crystal; symmetry; system; method; remark; result; experimental value
TiTaC₂; R-3m, #166; -; GGA-PBEsol; -; "lattice constant a 3.097 angstrom; lattice constant c 15.12 angstrom"; -
ordered W₀.₅Mo₀.₅Si₂; Cmmm, #65; (010) face, slab thickness = 3.9 Å; GGA-PBE; -; surface energy 2.3 J/m2; -
NbP; I4₁md, #109; (110) face, slab thickness = 3.5 Å; GGA-PBEsol; -; "mean nearest-neighbour (NN) spacing 2.443 angstrom; geometric slab thickness excluding atomic radii 2.764 angstrom; closest atom–atom distance 2.423 angstrom"; -
LiBaBi; P-6m2; -; HSE; -; calculated E_gap 0.9 eV; -
LaGe2NbO8; I-4m2; -; GGA-PBEsol; -; mean atomic volume 13 Å^3/atom; -
GeSiC2; R3m; neutral C-on-Si antisite, 28-atom cell; GGA-PBEsol; -; "mean outward NN displacement Δr around the defect -0.226 angstrom; maximum atomic displacement in the host lattice 0.234 angstrom"; -
cubic ZrN; -; (110) face, slab thickness = 8.1 Å; GGA-PBE; -; electron work function 2.9 eV; ZrN (Fm-3m): work function 3.9 eV
rhombohedral BiFeO₃; -; -; HSEsol; -; "calculated widest band gap in the vicinity of the Fermi level 3.442 eV; calculated energy gap between occupied and unoccupied states 3.442 eV; largest on-site spin moment 4.118 μB"; ordered moment 3.7 μB (perovskite, for Fe, neutron diffraction)
Ta₅NbN₆; P-62m, #189; -; GGA-PBEsol; -; lowest optical-branch frequency at the BZ center (negative for an imaginary mode) 149.4 cm-1; -
B2 RuAl; Pm-3m; (110) surface, 10.6 Å film; GGA-PBE; -; mean density of states in a window of roughly ±0.2 eV centred on EF 0.990 states/eV per atom; -
Y₂CdS₄; I4₁/amd, #141; Bi on the Cd site (Bi(Cd)), 1 of 4 replaced; AM05; doubtful: it includes the strain energy of another functional's geometry; energy of substitution 1.6 eV; -
HfVMo₂; P2/m, #10; Ta on the vanadium site (Ta(V)), dopant: Ta, 25%; revTPSS; -; mean density of states in a window of roughly ±0.4 eV centred on EF 0.995 states/eV per atom; -
WPtS₃Te; P3m1, #156; Ta on the W site (Ta(W)), 1 of 4 replaced; rev-vdW-DF2; -; mean density of states in a window of roughly ±0.4 eV centred on EF 0.554 states/eV per atom; -
ordered In₀.₂Ga₀.₈As; Imm2, #44; (100) face, slab thickness = 6.2 Å; WC; -; CBM depth below vacuum 4.7 eV; -
ordered Ba₂Hg₀.₅Cd₀.₅Sn; R-3m, #166; (10-10) face, slab thickness = 8.7 Å; GGA-PBEsol; doubtful: it includes the strain energy of another functional's geometry; surface energy 0.6 J/m2; -
BN; P-6m2, #187; -; HSE; -; calculated minimum vertical band gap 5.800 eV; BN (hexagonal (h-BN), P63/mmc): smallest direct gap 6.45 eV (film, doped, 300 K, photocurrent excitation spectroscopy)
Ge₂Sc₂Te₅; P-3m1, #164; neutral H interstitial (Hᵢ), supercell of 36 atoms; rVV10; -; total spin moment per cell 1 μB; -
Cu3Au-type HfIr₃; -; -; r²SCAN; -; lattice constant a 3.943 angstrom; a = 3.933 Å
SiGe; Iba2; -; rev-vdW-DF2; doubtful; mean density of states in a window of roughly ±0.2 eV centred on EF 0.127 states/eV per atom; -
epsilon-FeSi-type NiSi; -; (001) face, slab thickness = 4.5 Å; r²SCAN; -; mean density of states in a window of roughly ±0.2 eV centred on EF 0.297 states/eV per atom; -
HfTiO4; Pmma; (100) surface, 5.8 Å film; HSE; -; CBM depth below vacuum 3.7 eV; -
ordered Ga₀.₅Al₀.₅P; P3m1, #156; (11-20) face, slab thickness = 5.8 Å; SevenNet-0 (machine-learned potential); -; surface energy 0.7 J/m2; -
GeCrTe₃; -; 2D form; HSE; -; magnetization M 0.6 μB per atom; -
perovskite LaInO₃; -; (001) face, slab thickness = 11.5 Å; SevenNet-0 (machine-learned potential); -; surface energy 1.0 J/m2; -
Sc₂Pt₃Si₂; Pbam, #55; (010) face, slab thickness = 4.3 Å; r²SCAN; -; electron work function 3.8 eV; -
ordered Ga₀.₅Al₀.₅Sb; R3m, #160; (11-20) face, slab thickness = 8.8 Å; GGA-PBE; -; surface energy 0.5 J/m2; -
C14 Mg₂Y; P6₃/mmc, #194; (10-10) face, slab thickness = 5.2 Å; GGA-PBEsol; -; electron work function 3.4 eV; -
β-NbNO; -; (010) face, slab thickness = 10.0 Å; r²SCAN; doubtful: it includes the strain energy of another functional's geometry; surface energy 3.0 J/m2; -
ordered Zr₀.₅Ti₀.₅Si₂; Amm2, #38; neutral Si vacancy (V(Si)) (site 4 of 4), supercell of 30 atoms; PW91; -; mean density of states in a window of roughly ±0.4 eV centred on EF 0.298 states/eV per atom; -
CoAgAl₄; R-3m, #166; Pd on the Co site (Pd(Co)), 1 of 4 replaced; DFT-LDA; doubtful: it includes the strain energy of another functional's geometry; energy of substitution -0.8 eV; -
TiSiO4; P2/c; -; GGA-PBE; doubtful: it includes the strain energy of another functional's geometry; formation energy per atom -2.7 eV atom⁻¹; -
PbCdTe2O6; Pm; -; GGA-PBEsol; -; "volumetric mass density 7.065 g/cm³; mean nearest-neighbour (NN) spacing 2.040 angstrom; lattice constant a 4.070 angstrom; cell length b 5.588 angstrom; lattice constant c 6.932 angstrom; angle β between the conventional lattice vectors a and c 90.32 degrees"; -